Computed values

## Bi₂Te₂S, 2D form, uniaxially strained by +2.4% along a shortest lattice vector
GGA-PBE results
remark: without LO-TO splitting
ω_max(Γ): 214 cm^-1

## titanium nitride (TiN), under uniaxial strain of -1.5% in the [001] direction
GGA-PBE results
remark: without LO-TO splitting
ω_max(Γ): 549 cm^-1

## orthorhombic tridymite (silica) (C222₁)
GGA-PBE results
remark: without LO-TO splitting
ω_max(Γ): 1215 cm^-1
experiment: SiO2 (rutile (stishovite), P42/mnm): highest zone-centre phonon = 967 cm⁻¹ (Raman scattering)

## SbBr3 (C2/m), -0.8% uniaxial strain along [100]
PBE+D3(BJ) results
remark: without LO-TO splitting
ω_max(Γ): 195 cm^-1

## ordered Mg₀.₅Zn₀.₅O (P3m1), +1.6% isotropic strain within the (0001) plane
PET-OMat-S+D3(BJ) (machine-learned potential) results
remark: without LO-TO splitting
ω_max(Γ): 522 cm^-1

## SiC (P63/mmc), -1% uniaxial strain along [11-20]
CHGNet 0.3.0 (machine-learned potential) results
remark: without LO-TO splitting
ω_max(Γ): 689 cm^-1
experiment: unstrained SiC (3-layer polytype, F-43m): highest zone-centre phonon = 795 cm⁻¹ (Raman)

## HgTe (P3221), +2.25% biaxial strain in the (0001) plane, other dimensions held
r²SCAN results
remark: without LO-TO splitting
ω_max(Γ): 180 cm^-1
experiment: HgTe (zinc blende, F-43m): highest zone-centre phonon = 116 cm⁻¹ (film, 1.5 K, resonant Raman scattering)

## TiVC (P3m1)
MACE-MPA-0 (machine-learned potential) results
remark: without LO-TO splitting
ω_max(Γ): 561 cm^-1

## wurtzite gallium arsenide
PW91 results
remark: without LO-TO splitting
ω_max(Γ): 254 cm^-1
experiment: GaAs (P63mc): highest zone-centre phonon = 267 cm⁻¹ (nanostructure, Raman scattering at room temperature)

## cubic BaZrO3 (Pm-3m), +2.4% biaxial strain in the (110) plane, other dimensions held
rigid-ion Morse (force field) results
remark: without LO-TO splitting
ω_max(Γ): 748 cm^-1
experiment: unstrained BaZrO3 (cubic perovskite, Pm-3m): highest zone-centre phonon = 520 cm⁻¹ (ceramic, IR spectroscopy)

## TaFeSb (F4̄3m), at the lattice parameters of VFeSb
GGA-PBEsol results
remark: without LO-TO splitting
ω_max(Γ): 322 cm^-1

## B2NP (P3m1)
r²SCAN results
remark: without LO-TO splitting
ω_max(Γ): 970 cm^-1

## zinc germanium nitride (ZnGeN₂) (R3m)
GGA-PBEsol results
remark: without LO-TO splitting
ω_max(Γ): 766 cm^-1
experiment: ZnGeN2 (Pna21): highest zone-centre phonon = 785.9 cm⁻¹ (single crystal, polarized micro-Raman)

## ordered FeS₀.₅Se₀.₅ (P6̄m2)
GGA-PBEsol results
remark: without LO-TO splitting
ω_max(Γ): 328 cm^-1

## Ni4GeSi3 (R3)
MACE-MPA-0 (machine-learned potential) results
remark: without LO-TO splitting
ω_max(Γ): 351 cm^-1

## RhCoAl₂ (P4/mmm), under uniaxial strain of -1.5% in the [100] direction
RPBE results
remark: without LO-TO splitting
ω_max(Γ): 380 cm^-1

## CoNiCuAl (P4mm)
MACE-MPA-0 (machine-learned potential) results
remark: without LO-TO splitting
ω_max(Γ): 296 cm^-1

## ordered Ge₀.₅Sn₀.₅O₂ (P4̄m2), at the lattice parameters of HfSnO₄
GGA-PBE results
remark: without LO-TO splitting
ω_max(Γ): 662 cm^-1

## ordered Ge₀.₁₂₅Si₀.₈₇₅ (Amm2)
r²SCAN results
remark: without LO-TO splitting
ω_max(Γ): 509 cm^-1

## CsAlSTe (Pmm2)
MACE-MPA-0 (machine-learned potential) results
remark: without LO-TO splitting
ω_max(Γ): 340 cm^-1

## NiCuAl₂ (P4/mmm)
PET-OMAD-S (machine-learned potential) results
remark: without LO-TO splitting
ω_max(Γ): 350 cm^-1

## LiAgF2 (R-3m), -2% uniaxial strain along [1-100]
GGA-PBE results
remark: without LO-TO splitting
ω_max(Γ): 460 cm^-1

## CuW (P4/mmm)
MACE-MPA-0 (machine-learned potential) results
remark: without LO-TO splitting
ω_max(Γ): 205 cm^-1

## α-cesium chloride, -1% isotropic strain within the (111) plane
GGA-PBEsol results
remark: without LO-TO splitting
ω_max(Γ): 100 cm^-1
experiment: CsCl (Pm-3m): highest zone-centre phonon = 101 cm⁻¹ (film, far-infrared transmission)